{"compound": "AuAgPd6In4", "space_group": "P3m1", "method": "HSE06 hybrid DFT", "remark": "doubtful: it includes the strain energy of another functional's geometry", "formation energy [eV per atom]": -0.56}
{"compound": "U2PdC2", "space_group": "I4/mmm", "method": "HSE06 hybrid DFT", "density of states within about 0.2 eV of the Fermi level [states/eV per atom]": 0.303, "spin polarisation near the Fermi level [%]": 73.20, "largest spin moment on one atom [μB]": 1.597}
{"compound": "AsKSr", "space_group": "P4/nmm", "method": "DFT (PBEsol)", "bulk modulus [GPa]": 19}
{"compound": "LaRuOsSi2", "space_group": "I-4m2", "method": "PET-OMat-S (machine-learned potential)", "lowest optical phonon at the zone centre (negative if imaginary) [cm⁻¹]": 110.1}
{"compound": "LaPdSb₂", "space_group": "P4/nmm", "system": "fixed UPdSb₂ cell", "method": "HSE06 hybrid DFT", "density of states within about 0.4 eV of the Fermi level [states/eV per atom]": 0.455}
{"compound": "La₃Se₄", "space_group": "R3̄m", "observed": "La3Se4 (I-43d): band gap 0 eV (a metal, no gap)", "method": "DFT-LDA", "calculated band gap [eV]": 0.00}
{"compound": "Cr₄Ga₃Hf", "space_group": "P4/mmm", "method": "PET-OMat-S (machine-learned potential)", "elastic constant C44 [GPa]": 76.11, "Poisson's ratio (Hill average)": 0.280, "longitudinal speed of sound in a polycrystal [km/s]": 4.772, "transverse speed of sound in a polycrystal [km/s]": 2.640, "elastic Debye temperature [K]": 355.9}
{"compound": "MgB2GeO6", "space_group": "R-3", "system": "+4.5% shear strain between [1-100] and [0001]", "method": "GW (G0W0 from r2SCAN)", "calculated smallest direct gap [eV]": 7.819}
{"compound": "Al₄O₁₂Ti₂Zr", "space_group": "R3̄", "system": "[112̄0] axis strained uniaxially by -1.5%", "method": "r2SCAN meta-GGA", "volume [Å³ per atom]": 9.7}
{"compound": "MgSe₃Zn₂", "space_group": "P3̄m1", "method": "MACE-MPA-0 (machine-learned potential)", "elastic constant C44 [GPa]": 33.93, "Poisson's ratio (Hill average)": 0.276, "longitudinal speed of sound in a polycrystal [km/s]": 4.578, "transverse speed of sound in a polycrystal [km/s]": 2.548, "elastic Debye temperature [K]": 312.4}
{"compound": "Li2HPS4", "space_group": "P1", "system": "-2% uniaxial strain along [100]", "method": "PET-MAD-S 1.6+D3(BJ) (machine-learned potential)", "volume [Å³ per atom]": 18.2}
{"compound": "LaLuP2", "space_group": "P4/mmm", "method": "SCAN", "density of states within about 0.2 eV of the Fermi level [states/eV per atom]": 0.059}
{"compound": "AgCu₃", "space_group": "C2/m", "system": "-1.2% (001) biaxial strain", "method": "DFT (PBEsol)", "volume [Å³ per atom]": 12.8}
{"compound": "Al₂Cu₂HgS₅", "space_group": "Cm", "method": "r2SCAN meta-GGA", "formation energy [eV per atom]": -0.80}
{"compound": "iron monosilicide", "space_group": "P2₁/c", "system": "[100] axis strained uniaxially by -0.8%", "observed": "unstrained FeSi (phase not stated): saturation moment per atom 0.1 μB (5 K, disordered alloy, per Fe atom, magnetisation measurements)", "method": "r2SCAN meta-GGA", "magnetic moment [μB per atom]": 0.48}
{"compound": "In2AlGaSe4", "space_group": "P1", "system": "-1.6% biaxial strain in the (010) plane", "method": "DFT (PBEsol)", "electron effective mass [electron masses]": 0.18}
{"compound": "AlB₂N₂Sb", "space_group": "Imm2", "system": "fixed AlB₂N₂As cell", "method": "DFT (PBEsol)", "mean distance to the nearest neighbour [Å]": 1.797, "mean distance from the Sb site to its 8 nearest neighbours [Å]": 2.531}
{"compound": "InLaO₆W", "space_group": "P312", "method": "GAM", "electron effective mass [electron masses]": 0.94}
{"compound": "BaPbRu2O6", "space_group": "P3m1", "method": "vdW-DF2", "density of states within about 0.2 eV of the Fermi level [states/eV per atom]": 0.711}
{"compound": "MnCuNi2Al4", "space_group": "P4/mmm", "method": "r2SCAN meta-GGA", "magnetic moment [μB per atom]": 0.36}
{"compound": "hexagonal tungstia", "space_group": "P6/mmm", "system": "-1% (112̄0) biaxial strain", "method": "DFT (PBEsol)", "energy relative to the unstrained cell [meV/atom]": 5.217, "mean in-plane stress, positive in tension [GPa]": -5.261}
{"compound": "CuInBr4", "space_group": "I-4", "method": "HSE06 hybrid DFT", "formation energy [eV per atom]": -0.87}
{"compound": "Ac₂FeNaSe₆", "space_group": "Fm3̄m", "method": "BEEF-vdW", "magnetic moment [μB per atom]": 0.26}
{"compound": "InRu₄Zr₅", "space_group": "P4/mmm", "system": "uniaxially strained by +2.4% along [100], zero transverse strain", "method": "DFT (PBEsol)", "energy relative to the unstrained cell [meV/atom]": 9.625, "uniaxial stress, positive in tension [GPa]": 6.911}